Hg7Se6Te (R3m) (at 1 GPa) was studied in HSE06, where its calculated energy band gap equals 0.00 eV.

Ag1 Au1 Cu1 In1 (F$\bar{4}$3m) (in the PdAuAgIn lattice) was studied in PBEsol, where its calculated energy band gap equals 0.00 eV.

Within HSE06, Ni6 Pb1 Ti1 (P4/mmm) (in the TiNi$_6$Ge lattice) is found to have a calculated energy band gap of 0.00 eV.

Within HSE06, Hf4Co2NiPt (Pm) (at 20 GPa) is found to have a calculated energy band gap of 0.00 eV.

Within PBEsol, Co3 Zn4 (R$\bar{3}$m) is found to have a calculated energy band gap of 0.00 eV.

Within LAK, triiron tetraselenide (C2/m) (-3% strain along [100], no Poisson relaxation) is found to have a calculated energy band gap of 0.00 eV. Experiment gives unstrained Fe3Se4 (C2/m) a band gap of 0 eV (metallic, no gap).

Ga2 Rh1 (P4/mmm) was studied in HSEsol, where its calculated energy band gap equals 0.00 eV.

D019 MoCo3 (P63/mmc) (-3% uniaxial strain along [1-100]) was studied in PBEsol+DMFT, where its calculated energy band gap equals 0.00 eV.